{"compound": "Mg₂Zn₂Se₃Te", "space_group": "P3m1, no. 156", "method": "PET-OMat-S (machine-learned potential)", "bulk elastic modulus [GPa]": 45}
{"compound": "Al₄PAs₃", "space_group": "Amm2, no. 38", "system": "at the lattice parameters of Ga₄PAs₃", "method": "GFN1-xTB (tight binding)", "bulk elastic modulus [GPa]": 41}
{"compound": "HgZn3Te4", "space_group": "I-42m", "method": "PET-OMAD-S+D3(BJ) (machine-learned potential)", "bulk elastic modulus [GPa]": 51}
{"compound": "orthorhombic perovskite MgTiO₃", "space_group": "Pnma, no. 62", "method": "DFT-PBEsol", "bulk elastic modulus [GPa]": 194, "experimental value": "MgTiO3 (R-3): bulk modulus 161 GPa (single crystal, high-pressure single-crystal X-ray diffraction)"}
{"compound": "Co", "space_group": "R-3m", "method": "DFT-PBEsol", "bulk elastic modulus [GPa]": 245, "experimental value": "Co (hcp, P63/mmc): bulk modulus 191.4 GPa"}
{"compound": "double perovskite Ba₂CdWO₆", "method": "hybrid DFT (HSE06)", "bulk elastic modulus [GPa]": 131}
{"compound": "ZrIr₂Co", "space_group": "P4/mmm, no. 123", "method": "HISS+SOC", "bulk elastic modulus [GPa]": 223}
{"compound": "CdHg₃Zn₄S₈", "space_group": "P3m1, no. 156", "method": "DFT-PBEsol", "bulk elastic modulus [GPa]": 67}
{"compound": "TiNi₆As", "space_group": "P4/mmm, no. 123", "method": "MACE-MPA-0 (machine-learned potential)", "bulk elastic modulus [GPa]": 184}
{"compound": "Ba₂Mg₆SnSi₂", "space_group": "Cm, no. 8", "method": "SevenNet-l3i5 (machine-learned potential)", "bulk elastic modulus [GPa]": 36}
{"compound": "BaRhSbO₆", "space_group": "P-31c, no. 163", "method": "MACE-MPA-0 (machine-learned potential)", "bulk elastic modulus [GPa]": 79}
{"compound": "MgLi2SnS4", "space_group": "I-42m", "method": "PET-OMAD-S (machine-learned potential)", "bulk elastic modulus [GPa]": 40}
{"compound": "Ti3WCu2", "space_group": "P4/mmm", "method": "PET-MAD-S 1.6 (machine-learned potential)", "bulk elastic modulus [GPa]": 135}
{"compound": "BaSnScNbO₆", "space_group": "R3m, no. 160", "method": "SevenNet-0 (machine-learned potential)", "bulk elastic modulus [GPa]": 112}
{"compound": "Mn2IrRh2PtAl2", "space_group": "I-4", "method": "SevenNet-l3i5 (machine-learned potential)", "bulk elastic modulus [GPa]": 191}
{"compound": "InAlB₂N₄", "space_group": "I-42m, no. 121", "method": "MACE-MPA-0 (machine-learned potential)", "bulk elastic modulus [GPa]": 225}